Calculated properties

We ran r²SCAN on Pt₃LaB (space group P4mm, No. 99) and found that its formation energy is -1.0 eV per atom.

When CIPS (InCuP₂S₆) (space group Cc, No. 9) is calculated with r²SCAN+rVV10, the density is 3.41 g/cm³, the energy above competing phases is 1 meV/atom and the cohesive energy is 3.68 eV/atom.

We ran GW (G0W0 from r²SCAN) on rock-salt CaO (space group Fm-3m) (start: r²SCAN) and found that its calculated band gap is 6.5 eV. Measurements on it find a band gap of 6.9 eV (direct, optical).

We ran Boltzmann equation in r²SCAN on BeHgF₄ (space group I4₁/a, No. 88) (temperature: 300) and found that its mean lattice thermal conductivity in r2SCAN at 300 K is 2.39 W/(m K), its lattice thermal conductivity in its worst direction at 300 K by the Boltzmann equation in r2SCAN is 1.76 W/(m K), its ratio of the best direction's lattice thermal conductivity to the worst's at 300 K by the Boltzmann equation in r2SCAN is 1.54 and its share of the lattice thermal conductivity that is tunnelling between modes at 300 K by the Boltzmann equation in r2SCAN is 16 %.

When TaO₅P (space group Cc, No. 9) is calculated with G0W0 from r²SCAN (with r²SCAN's spin-orbit coupling added), the calculated least direct gap by G0W0 with spin-orbit coupling is 6.07 eV and the calculated excess of the least direct gap over the band gap by G0W0 with spin-orbit coupling is 0.02 eV.

When Cs2NbOCl5 (space group I4mm) is calculated with r²SCAN+rVV10, the magnetic moment is 0.0 μB per atom.

We ran PBEsol, on the structure from r²SCAN on PaBiO₄ (space group I4₁/amd, No. 141) and found that its electronic permittivity in PBEsol is 7.08.

We ran r²SCAN, from the Fermi surface on AlCu₂Li (space group Fm3̄m, No. 225) and found that its mean plasma frequency is 8.75 eV.

When La₂BaSe₄ (space group I4̄2d, No. 122) is calculated with r²SCAN, the electronic permittivity is 7.45.

When MgTi₂O₁₀P₂ (space group P1̄, No. 2) is calculated with r²SCAN, the calculated band gap is 3.0 eV. Measurements on MgTi2O10P2 (P21/c) find a band gap of 3.37 eV (powder, diffuse reflectance).

We ran r²SCAN+rVV10 on Ca5Pt3Au2As5 (space group P-6m2) and found that its magnetic moment is 0.0 μB per atom.

We ran r²SCAN on NiGe2S2 (space group P21/c) and found that its formation energy is -0.3 eV per atom.

When SnRbBr₃ (space group R3c, No. 161) is calculated with r²SCAN+rVV10, the calculated Kane energy of the transition across the least direct gap is 4.31 eV.

When CuLi₂Si₂ (space group I4₁/amd, No. 141) is calculated with isotropic Eliashberg theory in PBEsol, the superconducting temperature by isotropic Eliashberg theory is 0.0 K.

We ran r²SCAN with independent particles and HSE06's gap, where absorption reaches 1 per μm on K2PdH2 (space group Fdd2) (gap: HSE06, wavelength: 589, thickness: 500) (remark: by direct transitions alone, 0.11 eV above the indirect gap) and found that its photon energy at which absorption reaches 1 per μm is 2.37 eV.

We ran r²SCAN on Ba₂BP₂ (space group C2/m, No. 12) and found that its volume is 32 Å³ per atom.